DFT results

GFN1-xTB (tight binding) run on Ti5CN4 (No. 166), -2% (0001) biaxial strain finished: energy relative to the unstrained cell = 9.095 meV/atom, mean in-plane stress, positive in tension = -8.889 GPa
PET-MAD-S 1.6 (machine-learned potential) run on InGaAl3As5 (R3m), +1.5% biaxial strain in the (0001) plane finished: volume = 24.5 Å³/atom
GGA-PBE run on ordered InP0.25As0.5Sb0.25 (No. 38), -0.8% uniaxial strain parallel to [010] finished: energy relative to the unstrained cell = 0.412 meV/atom, uniaxial stress, positive in tension = -0.536 GPa
GGA-PBE run on B1 CsF finished: lattice constant a = 6.113 Å, density = 4.418 g/cm³, mean distance to the nearest neighbour = 3.056 Å [experimental value: a = 6.01 Å (rock-salt, 298 K), density = 4.627 g/cm³ (NaCl structure)]
GGA-PBEsol run on SnTiO2 (No. 174) finished: theoretical band gap = 0.00 eV
GGA-PBE run on ordered Mg0.5Zn0.5O (No. 156), +3% biaxial (0001) strain at constant perpendicular cell length finished: energy relative to the unstrained cell = 16.60 meV/atom, mean in-plane stress, positive in tension = 7.643 GPa
PBE+D3(BJ) run on ordered W0.5Mo0.5SSe (No. 6), +3% biaxial (001) strain at constant perpendicular cell length finished: hole mass (harmonic mean over directions) = 0.698 m_e, energy relative to the unstrained cell = 25.29 meV/atom, mean in-plane stress, positive in tension = 7.018 GPa
LDA run on YAl4GaN6 (No. 156) (remark: doubtful) finished: electron effective mass = 0.37 m_e
SCAN run on bulk Janus 3R-MoSSe finished: theoretical band gap = 0.78 eV [experimental value: MoSSe (P3m1): optical gap = 1.68 eV (film, 1 layer, photoluminescence)]
GGA-PBE run on YCo4Ni2Ga6 (No. 71) finished: formation energy = -0.38 eV/atom
GGA-PBE run on Ca2Cu6P5 (No. 139), -2% (001) biaxial strain finished: density of states within about 0.4 eV of the Fermi level = 0.224 states/eV per atom, energy relative to the unstrained cell = 7.248 meV/atom
PBE+D3(BJ) run on ordered In0.5Ga0.5Se (No. 160) finished: bulk modulus = 29 GPa
LDA run on ordered Ta1.5Nb1.5Sn (No. 25) finished: density of states within about 0.2 eV of the Fermi level = 1.184 states/eV per atom
LDA run on FeCoPtNi (Pmmm) finished: formation energy = -0.10 eV/atom
r²SCAN run on zinc-blende ZnS (F-43m) finished: volume = 19.4 Å³/atom [experimental value: volume = 19.09 Å³/atom (diffraction)]
revPBE run on ordered BaZr0.5Ti0.5O3 (No. 123), -0.75% uniaxial strain parallel to [110] finished: theoretical smallest direct gap = 2.047 eV
MACE-MPA-0 (machine-learned potential) run on GaNbC2 (No. 160) finished: formation energy = 0.37 eV/atom
PET-OMat-S (machine-learned potential) run on Ga4N (Pm-3m), on the lattice of Ni4N (remark: without LO-TO splitting) finished: highest zone-center phonon = 736 cm-1
PET-OMat-S (machine-learned potential) run on L12 YAl3 finished: shear modulus (Hill average) = 55.32 GPa, Young's modulus (Hill average) = 132.1 GPa, elastic constant C11 = 146.3 GPa, elastic constant C12 = 34.69 GPa, elastic constant C44 = 55.02 GPa, Poisson's ratio (Hill average) = 0.194
PET-OMAD-S (machine-learned potential) run on ordered Ga0.5In0.5Sb (No. 46) finished: bulk modulus = 43 GPa
GGA-PBEsol run on w-BN (P63mc), +3% uniaxial strain along [0001], other dimensions held finished: electron effective mass = 0.41 m_e
PET-MAD-S 1.6 (machine-learned potential) run on AgCu2Al (P3m1) finished: volume = 13.6 Å³/atom
r²SCAN run on Hf2Ti5N7 (No. 12), C2/m ordering, 52% unlike pairs finished: formation energy = -1.96 eV/atom
LDA run on FeSe, sheet, uniaxial ε = +2% along the shortest lattice translation (remark: doubtful; without LO-TO splitting) finished: highest zone-center phonon = 351 cm-1